compound	symmetry	case	functional	V/N [Å³/atom]	observed
RbGaTe₂	No. 194	-	PET-OMat-S (machine-learned potential)	34	-
MgAl₂HfO₆	No. 155	-	LDA	9	-
HfZrSiPd	Pm	-	PET-MAD-S 1.6 (machine-learned potential)	18	-
Cd₅MgS₅Se	No. 156	0.5 GPa	r2SCAN	25	-
B2 PdAl	-	5 GPa	MEAM (force field)	13	-
tantalum pentoxide (Ta₂O₅)	No. 65	(001) biaxial strain, ε = -2.4%	LDA	13	unstrained Ta2O5 (Pmmm): volume 12.73 Å³/atom (diffraction)
Fe₅Co₂Ni₃	No. 10	[010] axis strained uniaxially by +2%	LDA	11	-
O3-sodium cobalt oxide	No. 166	-	LDA	9	-